According to DFT (r2SCAN), Bi2PbO6 (P-31m) has a ΔH_f of -1.02 eV per atom. At the DFT (LDA) level, Co2Pu (Fd-3m) (remark: doubtful) shows an atomic volume of 13.1 Å³/atom. Experiment gives it a volume of 14.55 Å³/atom (diffraction). At the PET-OMat-S (machine-learned potential) level, Hf7TaN4 (P3m1) (+0.8% (0001) biaxial strain) shows a total energy per atom referenced to zero strain of 2.173 meV atom⁻¹ and an average in-plane normal stress (+ tensile, − compressive) of 2.812 GPa. At the TM level, PdS2 (Pnnm) (+2.4% biaxial strain in the (100) plane) shows a density of states within about 0.2 eV of the Fermi energy of 0.590 states/eV per atom, a total energy per atom referenced to zero strain of 6.854 meV atom⁻¹ and an average in-plane normal stress (+ tensile, − compressive) of 2.558 GPa. According to DFT (LDA), AlFeRu2 (Fm-3m) (remark: not the ground state) has a Voigt-Reuss-Hill Poisson ratio ν_VRH of 0.284, a longitudinal sound velocity v_l (polycrystalline) of 6.714 km s⁻¹, a polycrystalline shear wave velocity of 3.689 km s⁻¹ and a θ_D^el of 527.7 K. According to TASK, V2FeBaAgNaO8 (P3m1) (remark: doubtful: a missing or small moment may come from starting with too little spin, or none) has a theoretical band gap of 1.47 eV. At the rigid-ion Morse (force field) level, ordered Sn0.5Ge0.5O2 (Cmmm) (+1.2% (100) biaxial strain) shows an atomic volume of 10.8 Å³/atom. According to DFT (PBEsol), Pt2UGe2 (P4/nmm) has a unit-cell parameter a of 4.255 Å, a unit cell dimension c of 9.971 Å, a ρ_calc of 14.23 g cm⁻³ and a ⟨d_NN⟩ of 2.599 Å. Experiment gives it a = 4.33, c = 9.752 Å (CaBe2Ge2 type). At the PET-OMAD-S (machine-learned potential) level, AgSe (I4/m) (+1.2% [001] uniaxial strain) shows a total energy per atom referenced to zero strain of 1.338 meV atom⁻¹ and an axial stress under uniaxial loading (tensile positive) of 1.520 GPa. At the DFT (r2SCAN) level, Mo2BaO4 (I41/amd) shows a unit-cell parameter a of 7.080 Å, a unit cell dimension c of 8.062 Å, a ρ_calc of 6.462 g cm⁻³ and a ⟨d_NN⟩ of 2.188 Å. According to CHGNet 0.3.0 (machine-learned potential), Co3U (R-3m) (+3% (0001) biaxial strain) has an atomic volume of 13.7 Å³/atom. According to DFT (r2SCAN), FeCaOSe (P21) has a largest atomic spin magnetic moment of 3.386 μB. In the lab, FeCaOSe (Cmc21) shows an ordered moment of 3.52 μB (for Fe, 5 K, powder neutron diffraction). According to MS0, AgIn2Sb (P4/mmm) has an atomic volume of 23.6 Å³/atom. At the PET-OMat-S (machine-learned potential) level, VMnLi4As3O12 (P1) shows a lowest zone-center optical phonon frequency (negative if imaginary) of 70.79 cm^-1. According to PET-OMat-S (machine-learned potential), In4AgCuNi6 (I4/mmm) has a ΔH_f of -0.01 eV per atom. According to PBEsol+U, TiY3O6 (R3) has a largest atomic spin magnetic moment of 0.870 μB. At the DFT (r2SCAN) level, Sc2OsAg (P4/mmm) shows a density of states within about 0.2 eV of the Fermi energy of 0.439 states/eV per atom and a ⟨v_F⟩ of 5.726 10⁵ m/s. According to DFT (r2SCAN), Al2CaAs2 (R-3m) has a CBM effective mass of 0.34 m0. According to DFT (PBEsol), Mn (Pm-3n) has an atomic volume of 10.5 Å³/atom. Experimentally, Mn (I-43m) has a volume of 12.20 Å³/atom (diffraction). At the DFT (PBEsol) level, GaCu2Fe (P4/mmm) (remark: without LO-TO splitting) shows a highest phonon wavenumber at q = 0 (without LO–TO splitting) of 272 cm^-1. According to BLYP, Ru4Zr2TiGe2Si2 (Immm) has a density of states within about 0.4 eV of the Fermi energy of 0.689 states/eV per atom. According to GW (G0W0@r²SCAN), Zn2Cd4S3Te3 (Cm) ((001) biaxial strain, ε_∥ = +1%, ε_⊥ = 0) has a theoretical band gap of 1.13 eV. According to DFT (r2SCAN), WMnFeGa (P4222) (at 5 GPa) has a density of states within about 0.4 eV of the Fermi energy of 0.400 states/eV per atom. At the DFT (r2SCAN) level, PtRh2Mg6 (P-3m1) (+1% (0001) biaxial strain) shows a density of states within about 0.2 eV of the Fermi energy of 0.267 states/eV per atom, a total energy per atom referenced to zero strain of 1.991 meV atom⁻¹ and an average in-plane normal stress (+ tensile, − compressive) of 1.963 GPa.